In experiments on YF3 (Pnma), the cohesive energy is 6.14 eV per atom (heats of formation). In experiments on YF3 (orthorhombic YF3 type, Pnma), the density is 5.069 g/cm³ (X-ray density, X-ray diffraction). Calculations on YF3 (space group P63/mmc) with DFT (r2SCAN) yield a volumetric mass density of 5.25 g/cm^3, a decomposition energy ΔE_d (compound minus competing phases) of 67 meV atom⁻¹ and a cohesive energy per atom of 6.11 eV atom⁻¹.

Calculations on CaCO3 (space group P3_221) (gap: HSE06, wavelength: 589, thickness: 500) with DFT (r2SCAN) yield a calculated Kane energy parameter of the lowest vertical band-to-band transition of 0.04 eV.

Calculations on VW(BO3)2 (space group R-3) with r2SCAN+U yield a magnetic moment of 0.50 μB per atom.

Experiment gives AgO (P21/c) a band gap of 1.1 eV (upper end of a quoted experimental range). Calculations on AgO (space group P2_1/c) with DFT (r2SCAN) yield a calculated energy band gap of 0.13 eV.

Calculations on RbV2OTe2 (space group P4/mmm) with DFT (r2SCAN) yield a formation energy from the elements of -1.39 eV atom⁻¹.

With r2SCAN+rVV10, we obtain for Ce3Au3Sb4 (space group I-43d) a formation energy from the elements of -0.97 eV atom⁻¹.

With DFT (r2SCAN), we obtain for ThNiPb (space group F-43m) an average volume per atom of 24.2 Å3/atom.

Calculations on AgCoF5 (space group P4/m) with r2SCAN+U yield a highest magnetic moment on any atom of 3.06 μ_B, a saturation magnetization of 0.00 T and an energy of the lowest non-ferromagnetic order relative to the ferromagnetic state of -32 meV per magnetic atom.